Simulation summary

Within GGA-PBE, Sn3Ge3N8 (Pm, No. 6) is found to have a shortest bond length from Sn to its first coordination sphere of 1.999 Å and a d_max from Sn to its first coordination shell of 2.091 Å.

Zr2HfSiO8 (Amm2, No. 38) was studied in r2SCAN+rVV10, where its calculated band gap Eg equals 4.08 eV.

Within TPSS, Ge5Si3 (P3m1, No. 156) (at 1 GPa) is found to have a volume per atom of 22.0 Å³/atom.

In experiments on Ta2O5 (Amm2), the band gap is 4.0 eV (powder, diffuse reflectance). ditantalum pentoxide (Ta2O5) (Cm, No. 8) was studied in r2SCAN meta-GGA, where its calculated Eg^dir equals 3.527 eV.

Within GGA-PBE, SnSi4C5 (P3m1, No. 156) is found to have an a-axis length of 3.192 Å, a lattice constant c of 13.15 Å, a volumetric mass density of 4.165 g cm⁻³ and an average distance from each atom to its closest neighbor of 1.911 Å.

WSSe (P3m1, No. 156) was studied in PBE+D3(BJ), where its volumetric mass density equals 8.793 g cm⁻³, its average distance from each atom to its closest neighbor equals 2.462 Å, its a-axis length equals 3.214 Å, its lattice constant c equals 24.91 Å and its mean distance d_avg of the 6 nearest atoms from the W site equals 2.471 Å.

Nb2W2STe7 (Cm, No. 8) was studied in rev-vdW-DF2 (remark: doubtful), where its D(E) averaged from about 0.4 eV below to about 0.4 eV above EF equals 0.524 states/eV per atom.

Zn2Mg3Se5 (I4/mmm, No. 139) was studied in GGA-PBEsol, where its K0 equals 71 GPa.

Within rev-vdW-DF2, WMo3Te8 (Imm2) (-1% uniaxial strain along [100]) (remark: doubtful) is found to have a harmonic mean of the directional hole effective masses of 0.656 m_0.

Pd4GeSi3 (Pm, No. 6) (+1.2% biaxial strain in the (001) plane) was studied in PET-OMat-S (machine-learned potential), where its volume per atom equals 15.6 Å³/atom.

Within r2SCAN meta-GGA, MoWN2 (Pmm2, No. 25) (+1% uniaxial strain along [100]) is found to have a volume per atom of 10.3 Å³/atom.

Zr2CaBaO6 (Pmm2, No. 25) was studied in SevenNet-l3i5 (machine-learned potential), where its lowest optical phonon frequency at Γ (imaginary shown as negative) equals 84.60 cm-1.

A 2D form of Cd2AsI was studied in GGA-PBE, where its a-axis length equals 4.555 Å, its average distance from each atom to its closest neighbor equals 2.713 Å and its thickness t measured between outermost atomic centres equals 4.184 Å.

Within MACE-MPA-0+D3(BJ) (machine-learned potential), ZrMgY2O6 (P21/c, No. 14) is found to have an E_form of -3.54 eV/atom.

Within MACE-MPA-0 (machine-learned potential), lutetium(III) fluoride (LuF3) (P-3c1, No. 165) (+1.2% uniaxial strain along [0001]) is found to have a strain-induced change in total energy of 0.921 meV per atom and an axial stress under uniaxial loading (tensile positive) of 2.179 GPa.

Within SevenNet-0 (machine-learned potential), ZrGeSi2O8 (C2) (-4.5% biaxial strain in the (100) plane, other dimensions held) is found to have a strain-induced change in total energy of 6.148 meV per atom and an average in-plane normal stress (+ tensile, − compressive) of -1.287 GPa.